MnTe [P63/mmc], +2.4% biaxial strain in the (0001) plane by DFT-LDA -> volume 18 Å³ per atom [lab value: unstrained MnTe (Fm-3m): volume 26.73 Å³/atom (diffraction)]
RhCuAl4 [P4/mmm], at 2.5 GPa by PET-OMat-S (machine-learned potential) -> volume 16 Å³ per atom
Co2NiPt2CuAl6 [Pmm2], +1.6% axial strain in the [001] direction by DFT (PBEsol) -> volume 13 Å³ per atom
t-zirconia, (001) in-plane biaxial strain of +3% by rigid-ion Morse (force field) (remark: doubtful) -> volume 12 Å³ per atom [lab value: unstrained ZrO2 (P42/nmc): volume 11.16 Å³/atom (diffraction)]
indium phosphide (InP) by PET-OMAD-S+D3(BJ) (machine-learned potential) -> volume 25 Å³ per atom [lab value: volume 25.41 Å³/atom (diffraction)]
SrSc2ZrO6 [R32] by DFT (PBEsol) -> volume 13 Å³ per atom
CaTiO3 [R3m] by DFT (PBEsol) -> volume 12 Å³ per atom [lab value: CaTiO3 (Pnma): volume 11.18 Å³/atom (298 K, diffraction)]
Li2Si [R-3m], -1% axial strain in the [0001] direction by DFT (PBE) -> volume 17 Å³ per atom
ScB5N6 [R32] by PBE+D3(BJ) -> volume 9 Å³ per atom
Hg2SO4 [P2/c], -1% biaxial strain in the (001) plane by rev-vdW-DF2 -> volume 17 Å³ per atom [lab value: unstrained Hg2SO4 (P2/c): volume 16.61 Å³/atom (diffraction)]
Ga3AlO6 [Cm], -2.4% biaxial strain in the (100) plane by MACE-MPA-0 (machine-learned potential) -> volume 10 Å³ per atom
Pd3Ni5Si8 [Cm] by PET-OMat-S (machine-learned potential) -> volume 13 Å³ per atom
BiSbTe2 [P3m1], +2.4% axial strain in the [1-100] direction by PBE+D3(BJ) -> volume 33 Å³ per atom
Sn2GeSi [C2/m] by r2SCAN meta-GGA -> volume 28 Å³ per atom
SnSi2O6 [C2], at p = 6 GPa by WC -> volume 12 Å³ per atom
ZrSiC2 [P3m1], -0.8% biaxial strain in the (0001) plane by DFT (PBEsol) -> volume 13 Å³ per atom
Co3NiSi8 [C2/m], (100) in-plane biaxial strain of +3% by DFT (PBEsol) -> volume 13 Å³ per atom
PbGeCO [P3m1] by MACE-MPA-0+D3(BJ) (machine-learned potential) -> volume 16 Å³ per atom
La2ScLuO6 [Pm] by DFT (PBE) -> volume 15 Å³ per atom
copper(II) fluoride (CuF2) [Pbca], +1% axial strain in the [100] direction by r2SCAN+rVV10 -> volume 11 Å³ per atom [lab value: unstrained CuF2 (P21/c): volume 11.45 Å³/atom (diffraction)]
AuPSSe [R3m], at p = 3 GPa by vdW-DF-cx -> volume 20 Å³ per atom
MnRuNiGe [F-43m] by MACE-MPA-0 (machine-learned potential) -> volume 13 Å³ per atom
KTaO3 [Pm-3m] by MACE-MPA-0 (machine-learned potential) -> volume 13 Å³ per atom [lab value: volume 12.69 Å³/atom (298 K, diffraction)]
WMo [Cmmm], (010) in-plane biaxial strain of -0.75% by EAM (force field) -> volume 16 Å³ per atom